r²SCAN predicts that Cu2CdSnTe4 (I-42m) (-1.2% biaxial strain in the (110) plane) (remark: doubtful: the gap is so narrow that the bands may be crossed or inverted) has a computed min. direct gap of 0.148 eV. MS-PBEl gives RhAgP2O8 (C2/m) (+3% biaxial strain in the (001) plane) a net magnetization of 0.06 μB/atom. vdW-DF3-opt2 predicts that ordered ZrI2.5Br0.5 (Amm2) has a volume per atom of 36.6 Å^3/atom. MACE-MPA-0 (machine-learned potential) predicts that YHf2Co3 (P4/mmm) has an E_f of -0.33 eV atom⁻¹. HSE predicts that Sr2Ca2Sb2Se (I4/mmm) (P = 1 GPa) has a computed min. direct gap of 1.645 eV. GW (G₀W₀@r²SCAN) gives Ba2ZnS3 (Pnma) ((001) biaxial strain, ε_∥ = +1.6%, ε_⊥ = 0) a computed VBM–CBM gap of 3.29 eV. As measured, unstrained Ba2ZnS3 (Pnma) has a band gap of 3.18 eV (powder, optical absorption spectrum). GGA-PBEsol gives L12 VPd3 (uniaxially strained by +3% along [001]) (remark: doubtful) a mean Fermi velocity ⟨v_F⟩ of 2.127 10⁵ m/s. GFN1-xTB (tight binding) predicts that W3ZrS7Te (P3m1) (at 2 GPa) has a volume per atom of 17.7 Å^3/atom. SCAN predicts that BaAl2TiO6 (R32) has a hole eff. mass (directional harmonic avg.) of 1.034 m_0. r²SCAN gives Zn3P2O8 (P-1) (-2.25% axial strain along [010] at fixed cross-section) a hole eff. mass (directional harmonic avg.) of 1.688 m_0, a strain energy per atom of 2.441 meV/atom and a uniaxial stress σ (positive in tension) of -3.161 GPa. PBEsol+DMFT predicts that Mg2NiAl (P6_3/mmc) (uniaxially strained by +1.5% along [1-100]) has a maximum dynamically screened moment of a d shell in the paramagnetic state of 0.024 μB, an instantaneous d-shell moment (maximum over sites) of 0.901 μB and a quasiparticle mass enhancement of 1.069. HSE predicts that In2AlGa2P4As (Cm) (uniaxially strained by +2.4% along [100]) has a computed VBM–CBM gap of 1.78 eV. LDA predicts that ZrPt2Se3Te3 (P31m) has a computed min. direct gap of 0.459 eV. HSE gives ordered Ga0.2Al0.8N (I4/m) (uniaxially strained by -4.5% along [100]) a CBM effective mass of 0.38 m_0. r²SCAN predicts that Fe3Ir13 (Amm2) has a bulk elastic modulus of 319 GPa. r²SCAN+rVV10 predicts that FeIr4In3 (P4/mmm) has an E_f of -0.11 eV atom⁻¹. PET-OMat-S (machine-learned potential) predicts that Nb6Ga2C (I4/mmm) has an E_f of -0.22 eV atom⁻¹. B1WC gives AgSeO3 (P2_1/m) (at the lattice parameters of AgTeO3) a computed min. direct gap of 1.623 eV. GGA-PBEsol predicts that RuAl3 (P63/mmc) (-1% biaxial strain in the (11-20) plane) has a D(E) averaged from about 0.2 eV below to about 0.2 eV above E_F of 0.268 states/eV per atom, a strain energy per atom of 2.844 meV/atom and an average in-plane stress (σ_xx + σ_yy)/2 (tensile > 0) of -2.971 GPa. r²SCAN predicts that Cd3Sn3Se5Te (C2/m) has a volume per atom of 25.9 Å^3/atom. rigid-ion Morse (force field) predicts that SrTiO3 (strontium titanate) (P4mm) (remark: doubtful) has a volume per atom of 12.1 Å^3/atom. Experiment gives SrTiO3 (Pm-3m) a volume of 11.85 Å³/atom (diffraction). HSE predicts that NaLiGaSbS4 (P2/m) (at the lattice parameters of NaLiScSbS4) has a computed VBM–CBM gap of 1.05 eV. LDA predicts that MnFeSe2 (P-4m2) (+1.5% uniaxial strain along [001]) has a D(E) averaged from about 0.2 eV below to about 0.2 eV above E_F of 0.890 states/eV per atom, a mean Fermi velocity ⟨v_F⟩ of 2.363 10⁵ m/s, a spin polarization around the Fermi energy of 5.12 % and a maximum local spin moment of 1.727 μB. LDA predicts that W2N3 (P63/mmc) (at 4.5 GPa) has a computed VBM–CBM gap of 0.00 eV.